Q: What does revPBE give for TlPb2 (#191)?
A: The volume per atom is 33 Å^3/atom.

Task: estimate the SCC-DFTB (tight binding) result for Ag (Fm-3m).
Answer: volume per atom 19 Å^3/atom
As measured, it has a volume of 17.06 Å³/atom (diffraction).

Q: What does DFT-LDA give for Cu3Sn (#164) (at a pressure of 2 GPa)?
A: The volume per atom is 14 Å^3/atom.
Experimentally, Cu3Sn (Cmcm) at ambient pressure has a volume of 14.28 Å³/atom (293 K, diffraction).

Q: What does GGA-PBE give for zinc-blende AlP (#216) (+0.8% isotropic strain within the (111) plane)?
A: The volume per atom is 21 Å^3/atom.